* MgZnSe2 (space group #160), +1.5% uniaxial strain along [0001]: DFT (PBE) calculated band gap 1.52 eV
* PtCu4Al2 (space group #160): DFT (PBEsol) lattice constant a 2.704 Å, lattice constant c 43.65 Å, density 9.071 g/cm³, mean distance to the nearest neighbour 2.536 Å, shortest distance from Pt to its first shell of neighbours 2.638 Å, longest distance from Pt to its first shell of neighbours 2.704 Å
* WSSe, two-dimensional structure: PET-OMat-S (machine-learned potential) (remark: without LO-TO splitting) highest zone-center phonon frequency 410 cm-1
* scandium oxysulfide (space group #139), on the lattice of Sc2O2Se: DFT (PBE) mean electron effective mass 4.56 m_e
* silver: DFT (r2SCAN) density of states within about 0.2 eV of the Fermi level 0.258 states/eV per atom, mean Fermi velocity 14.70 10⁵ m/s, shear modulus (Hill average) 28.92 GPa, Young's modulus (Hill average) 79.35 GPa, elastic constant C11 123.5 GPa, elastic constant C12 92.98 GPa; vs experiment: shear modulus 30.3 GPa (fcc), Young's modulus 83 GPa (polycrystal, annealed, commercial purity), C11 123 GPa, C12 89.4 GPa (single crystal)
* α-sodium cobalt oxide: DFT (PBEsol) (remark: without LO-TO splitting) highest zone-center phonon frequency 577 cm-1; vs experiment: highest zone-centre phonon 586 cm⁻¹ (powder, Raman scattering)
* Rb3Ca2Cl7 (space group #139), -2% biaxial strain in the (110) plane: PET-MAD-S 1.6 (machine-learned potential) volume 31.6 Å³/atom
* LiNbO3-type magnesium titanate: DFT (PBEsol) bulk modulus 171 GPa; vs experiment: MgTiO3 (R-3): bulk modulus 161 GPa (single crystal, high-pressure single-crystal X-ray diffraction)
* Ag2ClBr (space group R-3m), +1.5% biaxial strain in the (0001) plane: WC calculated smallest direct gap 0.557 eV
* BaPbHf2O6 (space group #123), +6.75% shear strain between [110] and [001]: DFT (PBEsol) energy relative to the unstrained cell 16.07 meV/atom, shear stress 5.429 GPa
* CaCoZnIn3 (space group Cmcm): DFT (PBE) lattice constant a 4.314 Å, lattice constant b 16.62 Å, lattice constant c 7.255 Å
* TaWTiN3 (space group P-6): AM05 density of states within about 0.4 eV of the Fermi level 0.153 states/eV per atom
* Mn3Zn2In (space group #123), on the lattice of Mn3Zn2Al: revPBE net magnetic moment 1.37 μB/atom
* NbRhCoAg (space group #47), +2% biaxial strain in the (001) plane: PET-MAD-S 1.6 (machine-learned potential) energy relative to the unstrained cell 9.184 meV/atom, mean in-plane stress, positive in tension 5.036 GPa
* valentinite (antimony trioxide), +0.5% biaxial strain in the (010) plane: DFT (PBEsol) mean electron effective mass 0.53 m_e
* Cu2GaAlO4 (space group #164), +0.5% uniaxial strain along [11-20]: DFT (PBEsol) calculated band gap 1.35 eV; vs experiment: unstrained CuAl0.5Ga0.5O2 (alloy, R-3m): band gap 2.84 eV (optical absorption)
* Be3NBi (space group #47): DFT (PBE) volume 13.1 Å³/atom
* tin monoxide (space group #31), +1.2% biaxial strain in the (010) plane: DFT-LDA energy relative to the unstrained cell 1.355 meV/atom, mean in-plane stress, positive in tension 0.992 GPa
* Zr2NbO6 (space group P-3m1), +1% biaxial strain in the (0001) plane: DFT (PBE) lattice constant a 3.618 Å, lattice constant c 8.660 Å, density 6.283 g/cm³, mean distance to the nearest neighbour 2.176 Å, shortest distance from Nb to its first shell of neighbours 2.133 Å, longest distance from Nb to its first shell of neighbours 2.187 Å
* CaMnPb (space group #129), on the lattice of CaMnSn: DFT-LDA density of states within about 0.2 eV of the Fermi level 0.844 states/eV per atom, spin polarisation near the Fermi level -33.41 %, largest spin moment on one atom 3.965 μB
* Y2TaAsO8 (space group #8), on the lattice of Y2TaPO8: DFT (PBE) mean distance to the nearest neighbour 1.927 Å, mean distance from the As site to its 6 nearest neighbours 1.845 Å
* wurtzite cadmium selenide, -1.5% uniaxial strain along [0001]: MACE-MPA-0 (machine-learned potential) volume 30.1 Å³/atom; vs experiment: unstrained CdSe (P63mc): volume 28.05 Å³/atom (diffraction)
* ZnHfO3 (space group #161): SevenNet-l3i5 (machine-learned potential) bulk modulus 146 GPa
* CdZnO2 (space group P3m1), at 10 GPa: PBE+U volume 13.1 Å³/atom